| formula | symmetry | functional | theoretical widest gap near the Fermi level [eV] | theoretical gap between filled and empty levels [eV] | lab value |
|---|---|---|---|---|---|
| LaSO | Cmce, No. 64 | hybrid DFT (HSE06) | 2.485 | 2.485 | optical gap = 2.56 eV (the onset of absorption within the sulphur pairs, at an unstated temperature, by diffuse reflectance, on a powder) |